Calculated properties

FeIr<sub>3</sub> (P4/mmm, No. 123), W at the Fe position (W<sub>Fe</sub>), 1 out of 8 by optB88-vdW → average DOS within approximately ±0.4 eV of the Fermi level 1.038 states/eV per atom, spin polarization near the Fermi level 1.76 %, net magnetic moment of the simulation cell (spin only) 2.429 μB, maximum atom-resolved spin moment 2.434 μB
AlAs (P42/mnm) by WC → calculated max. energy gap near E<sub>F</sub> 1.265 eV, calculated electronic gap between occupied and empty levels 1.265 eV; vs experiment: AlAs (F-43m): band gap = 2.16 eV
MgNd<sub>2</sub>Ni<sub>2</sub> (P4/mbm, No. 127), (1 0 0) surface, 3.7 Å thin film by DFT (PBEsol) → average nearest-neighbour interatomic distance 2.489 Å, z<sub>max</sub> − z<sub>min</sub> of the slab's atomic positions 3.082 Å, shortest interatomic distance 2.325 Å
CoAuSn4, (10-10) film, about 8 Å thick ({211} on the underlying cubic axes), with Sb for the outermost Sn by DFT (PBEsol) (remark: doubtful: a label or description may not fit the structure that was computed) → electron work function 4.44 eV
Sr<sub>2</sub>Pt<sub>2</sub>Sb<sub>3</sub>As (Amm2, No. 38) by DFT (PBEsol) (remark: doubtful: the cell and its end members may not have kept one structure) → mixing energy relative to SrPtAs<sub>2</sub> and SrPtSb<sub>2</sub> in the Cmcm structure -4.537 meV atom⁻¹
RbAlBiH (P3m1, No. 156) by MACE-MPA-0 (machine-learned potential) → volume 28.8 A^3/atom
BiSb<sub>7</sub>O<sub>4</sub>S<sub>8</sub> (I4mm, No. 107) by HSE06+D3(BJ) → median of the energy distribution of optical transitions 2.202 eV
MgHfN<sub>2</sub> (Fdd2, No. 43) by DFT (r2SCAN) → volume 14.0 A^3/atom
FeSi<sub>2</sub> (P4/mmm, No. 123), (0 0 1) surface, 20.4 Å thin film by r²SCAN+rVV10 → surface energy 2.53 J m⁻²
TiMoC2 (R-3m), (10-10) surface, 5.3 Å film by DFT (LDA) → electron work function 4.44 eV
Fr4RbBr5 (Immm) by DFT (PBEsol) → Debye temperature derived from elastic moduli 98.19 K
HfTa<sub>3</sub>Si<sub>2</sub> (Fmm2, No. 42), neutral vacancy on the Si sublattice (V<sub>Si</sub>), 36-atom supercell, elemental reference states by DFT (PBEsol) → formation energy E<sub>f</sub> 3.73 eV
CuNb<sub>2</sub>O<sub>6</sub> (P-1, No. 2), (1 0 0) surface, 14.6 Å thin film by PBEsol+U (remark: not the ground state) → maximum atom-resolved spin moment 0.693 μB
Ir3Rh (I4/mmm), (100) surface, 3.8 Å film by DFT (r2SCAN) → surface energy 3.01 J m⁻²
Ti<sub>4</sub>C<sub>3</sub>O (Cmmm, No. 65), B at the C position (B<sub>C</sub>) (site 2 of 2), 1 out of 12 by DFT (r2SCAN) → average DOS within approximately ±0.4 eV of the Fermi level 0.305 states/eV per atom
ScGaAlN3 (Cmc21), Mg substituting for Sc, 1 in 4 by DFT (PBEsol) (remark: doubtful) → net magnetic moment of the simulation cell (spin only) 0.274 μB, maximum atom-resolved spin moment 0.049 μB
Sr<sub>2</sub>ScSbO<sub>6</sub> (I4/m, No. 87), neutral Sb on the Sr site (Sb<sub>Sr</sub>), 30-atom supercell, elemental reference states by MACE-MPA-0 (machine-learned potential) → formation energy E<sub>f</sub> 5.39 eV
Pd<sub>3</sub>NiSb<sub>8</sub> (R-3, No. 148), (0001) surface, 3.7 Å thin film by PBEsol+DMFT → largest screened d-shell local moment in the paramagnetic phase 0.035 μB, maximum equal-time d-shell moment 0.937 μB, mass enhancement m*/m 1.018
Fe<sub>5</sub>Ir (Cmmm, No. 65), (1 0 0) surface, 4.0 Å thin film by PBEsol+SOC → calculated band-gap energy 0.00 eV
B33 ZrAl, Hf at the Zr position (Hf<sub>Zr</sub>), 1 out of 12 by optB88-vdW (remark: doubtful: it includes the strain energy of another functional's geometry) → substitution energy 0.13 eV
SrAg6As2 (P4/mmm), neutral Sr vacancy, 36-atom cell, from the pure elements by SevenNet-0 (machine-learned potential) → formation energy E<sub>f</sub> 3.20 eV
Fe<sub>3</sub>Pt<sub>2</sub>Ni<sub>2</sub> (P-1, No. 2) by DFT (r2SCAN) → volume 12.7 A^3/atom
TlIn3ZrTe4 (P-1) by DFT (PBEsol) → volume 30.1 A^3/atom
La<sub>8</sub>As<sub>3</sub>P<sub>3</sub>N (R-3m, No. 166), S at the P position (S<sub>P</sub>), 1 out of 6 by r²SCAN+D3(BJ)-ATM → average DOS within approximately ±0.4 eV of the Fermi level 0.559 states/eV per atom